Computed values

ScNi (Cmcm, no. 63) by r2SCAN → V/N 16.3 A^3/atom; vs experiment: ScNi (Pm-3m): volume 15.94 Å³/atom (diffraction)
Mn3O(CN2)2 (P-3m1) by HSE06 → calculated Eg (direct) 3.69 eV
NiAs-type CoSe (P63/mmc) by r2SCAN → maximum local magnetic moment 1.53 μ_B, saturation magnetisation μ_0M_s 0.52 T, absolute value of the spin polarization at EF 6 %, min(E_non-FM) − EFM 12.8 meV per magnetic atom
RbBiO2 (C2/c) by r2SCAN+rVV10 → bulk modulus B0 32 GPa
zirconium nitride iodide (P4/nmm, no. 129) by r2SCAN+rVV10 → ρ_calc 5.83 g cm⁻³, energy relative to competing phases 63 meV per atom, cohesive energy (E_coh) 5.68 eV/atom; vs experiment: ZrNI (FeOCl type, Pmmn): density 5.31 g/cm³ (X-ray density, X-ray powder diffraction)
BiCuS2 (R-3m, no. 166) by r2SCAN → E_f -0.22 eV/atom; vs experiment: BiCuS2 (Pnma): formation enthalpy -138.2 kJ/mol (298 K, EMF)
LiRhPdAs (P4/nmm, no. 129) by r2SCAN → ρ_calc 8.92 g cm⁻³, energy relative to competing phases 60 meV per atom, cohesive energy (E_coh) 4.04 eV/atom, density of states at the Fermi energy 0.25 per eV per atom
lithium nickel oxide (P2/c, no. 13) by r2SCAN+U → total magnetic moment per atom 0.00 Bohr magnetons per atom